First-principles data

Fe2AlS2 (I4/mmm) by hybrid DFT (HSE06) => computed energy band gap 0.0 eV
MnNiSe$_{2}$O$_{8}$ (P$\bar{3}$m1) by HSE12s (remark: not the ground state) => computed energy band gap 5.0 eV
CAl$_{4}$Cl$_{6}$O (R3m) by SCAN0 => computed energy band gap 4.3 eV
C$_{6}$Br$_{6}$ (P2$_{1}$/c), constrained to the C$_{6}$I$_{6}$ lattice by B3PW91 => computed energy band gap 4.2 eV
Sr6ZnIn (Cmmm) by DFT-PBEsol => computed energy band gap 0.0 eV
Si$_{7}$Ge$_{2}$Sn$_{5}$ (R3m), -0.8% equibiaxial strain in (10$\bar{1}$0) by hybrid DFT (HSE06) => computed energy band gap 0.3 eV
gamma-YPS by DFT (r2SCAN) => computed energy band gap 5.6 eV
calcium cobalt nickel germanide (CaCoNiGe$_{2}$) (I$\bar{4}$m2), -1% equibiaxial strain in (001) by PBEsol+DMFT => computed energy band gap 0.0 eV
zinc diphosphide (ZnP$_{2}$) (Pna2$_{1}$), 20 GPa by hybrid DFT (HSE06) => computed energy band gap 2.0 eV; vs measured: ZnP2 (P43212) at ambient pressure: band gap 2.1 eV (single crystal, indirect gap)
hafnium(III) nitride (HfN) (P6$_{3}$/mmc) by GW (G0W0@PBE) => computed energy band gap 0.0 eV; vs measured: HfN (Fm-3m): band gap 0 eV (a metal, no gap)
orthorhombic stannous selenide (Pnma), sheared by +1.12% between the [010] and [001] axes by r²SCANh => computed energy band gap 1.3 eV; vs measured: unstrained SnSe (orthorhombic, Pnma): band gap 0.9 eV
SNAS (Sr$_{3}$Al$_{3}$Si$_{2}$NbO$_{14}$) by DD-r²SCANH => computed energy band gap 7.2 eV